[HSE06] BiInSe3 [R3m]: calculated least direct gap = 1.27 eV
[r²SCAN] (001) tetragonal TbCoC surface [P42/mmc]: work function = 4.64 eV
[r²SCAN] (110) cubic Ta3In surface [Pm-3n]: adsorption energy of whole H2O in r2SCAN = -1.20 eV
[r²SCAN] calcium ferrite-type CaAl2O4 [Pnma]: energy of formation = -3.31 eV per atom [lab value: CaAl2O4 (P21/c): formation enthalpy -2326.3 kJ/mol (298.15 K)]
[r²SCAN] rhombohedral GeSb3Se6 [R3]: net moment = 0.00 μB per atom
[r²SCAN] RuGa15Bi8P8 [P1], (021) surface: surface energy = 0.59 J/m²
[r2SCAN+rVV10] orthorhombic CaCu2O3 [Pmmn]: energy of formation = -1.60 eV per atom
[r²SCAN] tetragonal MgZr4O4N [I4/m], ISPIN = 1: density = 6.72 g/cm³, cohesive energy = 6.49 eV/atom, states at Fermi level = 0.345 per eV per atom
[r²SCAN] orthorhombic FeCo2B [Pnma], single molybdenum impurity atom: heat of solution of Mo = 0.08 eV, heat of solution of Mo at saturation = 0.66 eV, change of volume by one atom of Mo = 4.7 Å³
[the study of adsorption in the RPA (on RPBE's orbitals and structures)] (010) orthorhombic Pd2Sb surface [Cmc21]: energy of CO on one atom less that at its best other site, in the RPA = 0.04 eV
[HSE06, as a correction to r2SCAN+rVV10] (001) monoclinic RbAg3Te2 surface [C2/m], atoms: as cut: ionisation energy by HSE06 = 2.24 eV, electron affinity by HSE06 = 1.24 eV
[HSE06+D3] rhombohedral CdIn4Sb4Se [R3m]: calculated band gap = 0.48 eV
[HSE06] monoclinic In2SiI8 [C2/m]: calculated least direct gap = 2.24 eV
[r²SCAN] cubic CaPd6As [Fm-3m]: net moment = 0.00 μB per atom
[r2SCAN with the RPA's correction] cubic CoNi7 [Fm-3m], neutral missing Ni atom: energy of a vacancy of Ni with the RPA's correction = 1.51 eV
[HSE06] rhombohedral CaC2O2N2 [R3c]: calculated least direct gap = 5.15 eV
[r²SCAN] (10-17) rhombohedral Nb2Cr2C3 surface [R-3m] (remark: on (10−17), O next to Cr, H to C): energy of H2O's fragments side by side in r2SCAN = -1.22 eV
[r²SCAN] tetragonal La15Ni20BP20O10 [I4/m], ISPIN = 1: energy of formation = -1.67 eV per atom
[an optimally tuned hybrid with spin-orbit coupling] tetragonal BaSrZr2O6 [P4/mmm]: calculated band gap = 5.45 eV
[r2SCAN+rVV10] (110) tetragonal Ag2HgGeTe4 surface [I-4]: surface energy = 0.43 J/m²
[r²SCAN] KCuO2 [Cmcm], neutral O vacancy, O-rich: defect formation energy = 2.27 eV
[r²SCAN] (211) cubic Tl2Ti2O7 surface [Fd-3m]: surface energy = 0.80 J/m²
[r²SCAN] L21 Co2FeGa: volume = 11.4 Å³ per atom [lab value: volume 11.80 Å³/atom (diffraction)]
[r²SCAN] NiV15Si8O56 [R3] (remark: the magnetic order is undecided): net moment = 0.06 μB per atom
[r2SCAN+rVV10] monoclinic Sr2Pd6Sb [C2/m]: density = 8.71 g/cm³, energy above competing phases = 39 meV/atom, cohesive energy = 4.30 eV/atom, states at Fermi level = 0.50 per eV per atom
[r2SCAN+rVV10] RbCOF3 [P21/c]: volume = 14.8 Å³ per atom
[a search for hops corrected in HSE06 (with a learned potential, which alone relaxed some or all structures)] perovskite LaLuO3: migration barrier for interstitial H in all three directions, by HSE06 = 0.73 eV
[r²SCAN] monoclinic Cu2NiO2 [C2/c]: largest atomic moment = 1.47 μB, magnetisation = 0.00 T, lead of parallel spins over the best other order = -3 meV per magnetic atom
[the study of a defect in HSE06 (with r2SCAN's lattice and size correction)] CdBeSe2 [Pna21], Fe on Cd's site: defect's donor level by HSE06, below the conduction-band bottom = 2.65 eV, defect's acceptor level by HSE06, above the valence-band top = 2.78 eV, defect's deepest level by HSE06, from the nearer band edge = 0.16 eV
[r2SCAN+U] perovskite TlCrO3: density = 9.11 g/cm³, energy above competing phases = 50 meV/atom
[r²SCAN] (131) orthorhombic MgPd4Cu surface [Cmmm] (remark: on (131), nearest to Pd): energy of CH4's fragments side by side in r2SCAN = 0.37 eV
[the study of a defect (r2SCAN, against HSE06's band edges)] tetragonal Be2GeSiN4 [I-4], vanadium on the Si site: defect's formation energy in mid-gap, under the growth that favours it = 1.37 eV